Computed values

Within DFT-PBEsol, a thin (001)-oriented layer of CoFe (about 8 Å thick ({110} on the underlying cubic axes), with Cu for the outermost Fe) is found to have a magnetic moment of 1.48 μB per atom.
Within vdW-DF-cx, the fcc cobalt(001) surface (5.2 Å film) is found to have a magnetic moment of 1.75 μB per atom.
Within DFT-PBEsol, EuCd2As2 (P-3m1) is found to have a magnetic moment of 1.40 μB per atom. Experimentally, it has a saturation moment per atom of 1.42 μB (trigonal layered, in a saturating field, 2 K, SQUID magnetisation).
the AlB2-type chromium diboride(11-20) surface (4.4 Å film) was studied in DFT-PBEsol, where its magnetic moment equals 0.12 μB per atom.
Within DFT-r2SCAN, the Co₂Cu₂Al(110) surface (Imm2, no. 44) (4.1 Å film) is found to have a magnetic moment of 0.71 μB per atom.
Within DFT-PBEsol, CoAg (P-6m2) is found to have a magnetic moment of 0.85 μB per atom.
GdFe₂Sb₂ (I4/mmm, no. 139) was studied in DFT-PBE, where its magnetic moment equals 2.48 μB per atom.
the MoMn(010) surface (Cmmm, no. 65) (8.5 Å film) was studied in DFT-PBEsol, where its magnetic moment equals 0.75 μB per atom.
The (11-20) surface of RhCo (R-3m) (5.3 Å film) was studied in DFT-PBE, where its magnetic moment equals 1.48 μB per atom.
Within DFT (LDA), a thin (101)-oriented layer of SrFe₂As₂ (Sr-122) (about 8 Å thick, with Bi for the outermost As) is found to have a magnetic moment of 0.75 μB per atom.
TaVTi₂O₈ (Immm, no. 71) was studied in DFT-PBEsol, where its magnetic moment equals 0.17 μB per atom.
A 2D sheet of CrSBr (chromium sulfide bromide) (Pmmn, no. 59) (1 layer) was studied in DFT-r2SCAN, where its magnetic moment equals 1.00 μB per atom.